Compound  Space group  System  Method  Remark  V/N [Å^3/atom]  measured
Pd6Ge2Si  No. 189  +1.2% (0001) biaxial strain  PBE  -  15  -
TlTaO4  No. 36  -  SevenNet-l3i5 (machine-learned potential)  doubtful  14  -
TaMoS3Se  No. 156  +3% (0001) biaxial strain  PBE+D3(BJ)  -  20  -
Sr3HfSn2O9  No. 65  -  PBEsol  -  14  -
Ga4NP2As  R3m  -  PBE  -  20  -
IrCo3Si8  No. 65  -  GFN1-xTB (tight binding)  -  14  -
RbLiIBr  No. 160  -  SevenNet-l3i5+D3(BJ) (machine-learned potential)  -  32  -
fluorite-type LaH2  Fm-3m  -  PBEsol  -  15  volume = 15.00 Å³/atom (diffraction)
ZrV2N3  No. 139  -  PBE  -  10  -
BaCaTi2O6  P4/mmm  +0.5% uniaxial strain along [110]  PET-OMAD-S (machine-learned potential)  -  12  -
Li3SrAlTe4  No. 215  -1% (001) biaxial strain  PBE  -  31  -
Al8AsP3Sb4  No. 160  external pressure of 3 GPa  CHGNet 0.3.0 (machine-learned potential)  -  24  -
Ti2NbVO8  No. 47  -1% (001) biaxial strain  PET-OMat-S (machine-learned potential)  -  11  -
MnCo6Ni5  No. 156  -  PET-OMat-S (machine-learned potential)  -  11  -
Ir3Cu5  No. 35  -  PET-OMat-S (machine-learned potential)  -  13  -
Zr2CN  No. 47  -  SevenNet-0 (machine-learned potential)  -  13  -